Computed values

- Na2CdGe2Se6 (Cc): rev-vdW-DF2 lattice constant a 7.584 Å, b 13.306 Å, c-axis lattice parameter 12.188 Å, beta 98.32 degrees
- rock-salt RbI (Fm-3m): BLYP lattice constant a 7.660 Å; vs expt.: a = 7.34 Å
- hcp lutecium: SCAN lattice constant a 3.457 Å, c-axis lattice parameter 5.448 Å; vs expt.: a = 3.503, c = 5.551 Å (hcp)
- thallium arsenic selenide (Tl3AsSe3) (R3m): LDA lattice constant a 9.562 Å, c-axis lattice parameter 7.008 Å; vs expt.: a = 9.8, c = 7.08 Å
- Li2Pt3B (P4_332): r2SCAN0 lattice constant a 6.755 Å; vs expt.: a = 6.755 Å
- rock-salt ytterbium monoarsenide: vdW-DF-cx lattice constant a 5.716 Å; vs expt.: a = 5.698 Å (NaCl type)
- lithium perchlorate (LiClO4) (Pnma): HSE06 lattice constant a 8.682 Å, b 6.939 Å, c-axis lattice parameter 4.884 Å; vs expt.: a = 8.657, b = 6.913, c = 4.832 Å (diffraction, on the paper's own axes)
- spinel CoCr2O4 (Fd-3m): revPBE lattice constant a 8.420 Å; vs expt.: a = 8.332 Å (spinel, X-ray diffraction)
- alpha-tungsten monocarbide: revTPSS lattice constant a 2.899 Å, c-axis lattice parameter 2.836 Å; vs expt.: a = 2.906, c = 2.837 Å (simple hexagonal, 298 K)
- Ga4SnS7 (Pc): SCAN lattice constant a 7.294 Å, b 6.402 Å, c-axis lattice parameter 12.483 Å, beta 106.45 degrees; vs expt.: a = 7.269, b = 6.361, c = 12.408 Å (293 K, X-ray diffraction, on the paper's own axes)
- tetrahydroxydiborane (H4B2O4) (P2_1/c): HSEsol lattice constant a 7.863 Å, b 7.542 Å, c-axis lattice parameter 7.490 Å, beta 121.21 degrees
- NiO (Fm-3m): PBE0 lattice constant a 4.175 Å; vs expt.: a = 4.18 Å (rock salt, ceramic, 300 K, synchrotron XRD)
- Y2C electride (R-3m): HSEsol lattice constant a 3.582 Å, c-axis lattice parameter 18.259 Å; vs expt.: a = 3.617, c = 17.96 Å (anti-CdCl2 type)
- URu2Si2 (I4/mmm): PBE lattice constant a 4.151 Å, c-axis lattice parameter 9.569 Å; vs expt.: a = 4.124, c = 9.582 Å (ThCr2Si2 type)
- monoclinic molybdenum(IV) oxide: vdW-DF3-opt2 lattice constant a 5.549 Å, b 4.878 Å, c-axis lattice parameter 5.639 Å, beta 120.09 degrees; vs expt.: a = 5.611, b = 4.856, c = 5.628 Å (monoclinic, on the paper's own axes)
- K4Ge(P2S6)2 (C2/c): LDA lattice constant a 11.521 Å, b 7.576 Å, c-axis lattice parameter 22.695 Å, beta 98.95 degrees
- TiB (Pnma): RPBE lattice constant a 6.153 Å, b 3.071 Å, c-axis lattice parameter 4.598 Å; vs expt.: a = 6.14, b = 3.06, c = 4.57 Å (polycrystal, Debye-Scherrer X-ray powder diffraction, on the paper's own axes)
- gamma-lithium aluminium oxide: rev-vdW-DF2 lattice constant a 5.192 Å, c-axis lattice parameter 6.278 Å; vs expt.: a = 5.169, c = 6.268 Å (γ)
- L21 Co2TiSn: optB86b-vdW lattice constant a 6.042 Å; vs expt.: a = 6.077 Å
- niobium triselenide (NbSe3) (P2_1/m): BEEF-vdW lattice constant a 10.519 Å, b 3.520 Å, c-axis lattice parameter 16.044 Å, beta 109.40 degrees
- 2-manganese tetraphosphide (P-1): PBE0 lattice constant a 5.068 Å, b 5.781 Å, c-axis lattice parameter 5.826 Å, α 107.46 degrees, beta 115.96 degrees, angle between the a and b axes 93.79 degrees; vs expt.: a = 5.861, b = 5.104, c = 5.836 Å (diffraction, on the paper's own axes)
- post-perovskite CaPtO3: HSE06+D3 lattice constant a 3.095 Å, b 9.809 Å, c-axis lattice parameter 7.261 Å; vs expt.: a = 3.126, b = 9.92, c = 7.351 Å (diffraction, on the paper's own axes)
- MgB4 (Pnma): r2SCAN+D4 lattice constant a 5.457 Å, b 4.368 Å, c-axis lattice parameter 7.385 Å; vs expt.: a = 5.464, b = 4.428, c = 7.472 Å (diffraction, on the paper's own axes)
- antifluorite sodium monosulfide (Fm-3m): r2SCAN lattice constant a 6.509 Å; vs expt.: a = 6.53 Å (fluorite, X-ray diffraction)